First-principles data

- InBr (space group Cmcm): HSEsol calculated electronic band gap 1.2 eV [measured: band gap 2.13 eV (an indirect exciton gap, at 2 K, by wavelength-modulated absorption, on a single crystal)]
- Co2O3 (space group Pbcn): r2SCAN+U magnetic moment per atom 0.0 μB/atom
- K2NaScP2 (space group Ibam): r²SCAN crystallographic density D_x 2.09 g/cm^3, decomposition energy ΔE_d (compound minus competing phases) -47 meV per atom, atomization energy per atom 3.16 eV/atom
- FeMnNaH7 (space group R3m): PBE calculated electronic band gap 1.1 eV